Calculated properties

Crystal & Space group & Method & Remark & Result & measured \\
\hline
KVWCl6 & R3 & r2SCAN+U+rVV10 & - & largest site-resolved magnetic moment 2.46 μB; J_s 0.00 T; energy advantage of parallel spin alignment over the best alternative arrangement -20 meV per magnetic atom & - \\
Sn2Mo3F13 & P-1 & GGA-PBE & - & largest site-resolved magnetic moment 1.60 μB; J_s 0.00 T; energy advantage of parallel spin alignment over the best alternative arrangement -137 meV per magnetic atom & - \\
CuAu-I-type MnPd & - & r²SCAN & - & largest site-resolved magnetic moment 4.12 μB; J_s 0.00 T; abs(P(E_F)) 0.0 %; energy advantage of parallel spin alignment over the best alternative arrangement -162 meV per magnetic atom & MnPd (CuAuI type, P4/mmm): ordered moment 4.4 μB (for Mn, 298 K, neutron diffraction) \\
CuF3 & P6_322 & r²SCAN & - & largest site-resolved magnetic moment 1.13 μB; J_s 0.00 T; energy advantage of parallel spin alignment over the best alternative arrangement -165 meV per magnetic atom & - \\
BaCoN & P4_2/mmc & r²SCAN & - & largest site-resolved magnetic moment 1.47 μB; J_s 0.00 T; abs(P(E_F)) 0.0 %; energy advantage of parallel spin alignment over the best alternative arrangement -329.4 meV per magnetic atom & - \\
Ni2ScRuO6 & R3 & r2SCAN+U & the magnetic order is undecided & largest site-resolved magnetic moment 1.62 μB; J_s 0.11 T & - \\
spinel MnV2O4 & - & GGA-PBE & - & largest site-resolved magnetic moment 3.70 μB; J_s 0.15 T; abs(P(E_F)) 99 %; energy advantage of parallel spin alignment over the best alternative arrangement -106 meV per magnetic atom & ordered moment 4.2 μB (for Mn, roughly, at 5 K, by neutron diffraction, on a powder), saturation moment per atom 0.3 μB (spinel, 4.2 K) \\
CoFeMoO6 & P4_2nm & r2SCAN+rVV10 & - & largest site-resolved magnetic moment 3.76 μB; J_s 0.00 T; energy advantage of parallel spin alignment over the best alternative arrangement -8.6 meV per magnetic atom & - \\